Simulation summary

According to mBJ, ilmenite-type magnesium metagermanate (R-3) has a hole mass (harmonic mean over directions) of 2.347 m_e. According to TASK, tantalum(IV) selenide (TaSe<sub>2</sub>) (P-6m2) ((0001)-plane biaxial strain: +4.5%) has a density of states within about 0.4 eV of the Fermi level of 0.668 states/eV per atom. At the r2SCAN+SOC level, AuCuZn<sub>2</sub> (Pmmn) shows a density of states within about 0.2 eV of the Fermi level of 0.264 states/eV per atom. According to RPA@r2SCAN, cobalt dichloride (CoCl<sub>2</sub>) (P-3m1) has an energy relative to the R-3m structure of 2.39 meV/atom. According to PBEsol+DMFT, Fe2Co2Ni5Au3 (Cm) has a largest lasting moment of a d shell in the paramagnet of 2.567 μB and a largest instantaneous moment of a d shell of 2.775 μB. According to r2SCAN+rVV10, TaNb<sub>2</sub>VN<sub>4</sub> (Pmm2) ((001)-plane biaxial strain: +1%) has an energy relative to the unstrained cell of 4.760 meV/atom and a mean in-plane stress, positive in tension of 7.276 GPa. According to HSE06, Cs<sub>3</sub>MoO<sub>3</sub>H<sub>3</sub> (R3) (ε_[1-100] = +1%, uniaxial) has a volume of 20.8 Å³ per atom. Experiment gives unstrained As (R-3m) a volume of 21.33 Å³/atom (78 K, diffraction). According to r2SCAN+D3(BJ), gray arsenic (R-3m) (ε_[1-100] = +1%, uniaxial) has a volume of 21.7 Å³ per atom. According to EAM (force field), MoNi<sub>2</sub> (P6/mmm) has a volume of 13.1 Å³ per atom. Experimentally, GeS2 (amorphous) at ambient pressure has an optical gap of 3.07 eV. At the HSE06+D3 level, germanium disulphide (GeS<sub>2</sub>) (P4<sub>2</sub>/nmc) (under an applied pressure of 2 GPa) shows a computed band gap of 2.46 eV. At the PET-OMAD-S (machine-learned potential) level, BaAl4 (I4/mmm) (+1.5% biaxial strain in the (001) plane, other dimensions held) (remark: without LO-TO splitting) shows a top optical phonon of 309 cm⁻¹. At the vdW-DF level, B<sub>5</sub>P<sub>2</sub>AsSb<sub>2</sub> (Imm2) shows a mean electron mass of 0.41 electron masses. According to PBEsol, CuGaCl<sub>4</sub> (I-4) has a lattice constant a of 5.438 Å, a lattice constant c of 10.09 Å, a density of 3.062 g/cm³ and a mean distance to the nearest neighbour of 2.232 Å. At the PBEsol level, Cs<sub>2</sub>Cu<sub>2</sub>HfTe<sub>4</sub> (C222) (remark: doubtful) shows a mean electron mass of 0.66 electron masses. According to PET-MAD-S 1.6 (machine-learned potential), Cs2I3BrF2 (I4mm) has a volume of 37.7 Å³ per atom. According to PBEsol+DMFT, La<sub>2</sub>Ni<sub>4</sub>Sb<sub>2</sub>CN (C2/m) (ε_[010] = -1.5%, uniaxial) has a largest lasting moment of a d shell in the paramagnet of 0.109 μB, a largest instantaneous moment of a d shell of 1.038 μB and a mass enhancement of the quasiparticles of 1.294. According to PET-OMat-S (machine-learned potential), TaRh<sub>2</sub> (Immm) has a volume of 15.4 Å³ per atom. At the mBEEF level, ScAsSeTe2 (R-3m) (remark: doubtful: it includes the strain energy of another functional's geometry) shows an energy of formation of -0.72 eV per atom. At the r2SCAN+SOC level, ordered Mg<sub>0.5</sub>Zn<sub>0.5</sub>Pd (P4/mmm) (P4/mmm site ordering, fraction of unlike pairs = 67%) (remark: doubtful: the k-mesh, or the interpolation on it, may be too coarse) shows a density of states within about 0.4 eV of the Fermi level of 0.260 states/eV per atom and an energy relative to the Fm-3m order of -8.441 meV/atom. At the PET-OMat-S (machine-learned potential) level, LuIn2BiTe4 (P2/m) shows a bulk modulus of 28 GPa. According to MACE-MPA-0 (machine-learned potential), Gd<sub>4</sub>BiSbN<sub>4</sub> (P4/mmm) (remark: doubtful: it relaxed to a cell whose proportions differ from the given one's by over 8%) has a volume of 21.4 Å³ per atom. According to PET-OMat-S (machine-learned potential), Sc<sub>2</sub>Ti<sub>2</sub>MoAl<sub>3</sub> (I-4m2) has an elastic constant C44 of 63.55 GPa, a Poisson's ratio (Hill average) of 0.323, a longitudinal speed of sound in a polycrystal of 6.086 km/s, a transverse speed of sound in a polycrystal of 3.110 km/s and an elastic Debye temperature of 399.5 K. At the PET-OMat-S (machine-learned potential) level, Ta<sub>4</sub>Zr (I4/m) shows an energy of formation of 0.07 eV per atom. According to r2SCAN, InAl<sub>4</sub>BP<sub>6</sub> (Cm) has a lattice constant a of 19.89 Å, a lattice constant b of 3.811 Å, a lattice constant c of 6.637 Å, a density of 2.937 g/cm³, a mean distance to the nearest neighbour of 2.250 Å and a β of the conventional cell of 109.5 °. According to r2SCAN, ordered In<sub>0.625</sub>Ga<sub>0.375</sub>As<sub>0.625</sub>Sb<sub>0.375</sub> (R3m) ((0001)-plane biaxial strain: +1.2%) (remark: doubtful: the differences between the cells may be largely numerical noise or rounding) has a shortest distance from As to its first shell of neighbours of 2.461 Å. At the LDA level, CaSn<sub>2</sub>S<sub>3</sub> (P-3m1) shows a computed band gap of 0.24 eV. At the PBEsol level, ordered Ag<sub>2</sub>HgSiSe<sub>0.5</sub>S<sub>0.5</sub>Te<sub>3</sub> (P1) shows an energy of formation of -0.11 eV per atom. At the LDA level, NpCo2 (Fd-3m) (+2.25% biaxial strain in the (001) plane) shows a net moment of 0.62 μB per atom. According to PBEsol, Ag<sub>9</sub>Al<sub>5</sub>In (R3) (remark: doubtful) has a density of states within about 0.4 eV of the Fermi level of 0.268 states/eV per atom. At the PBEsol level, ScZr<sub>2</sub>Au<sub>3</sub>Al<sub>3</sub> (Amm2) ((001)-plane biaxial strain: -1%) shows a volume of 18.0 Å³ per atom. According to HSE06+D3, CdSnO<sub>2</sub> (Imma) has a lattice constant a of 5.502 Å, a lattice constant b of 5.798 Å, a lattice constant c of 8.710 Å, a density of 6.290 g/cm³ and a mean distance to the nearest neighbour of 2.186 Å. According to TM, HfSn<sub>3</sub>S<sub>6</sub>Se<sub>2</sub> (P3m1) (remark: doubtful: it includes the strain energy of another functional's geometry) has an energy of formation of -0.81 eV per atom.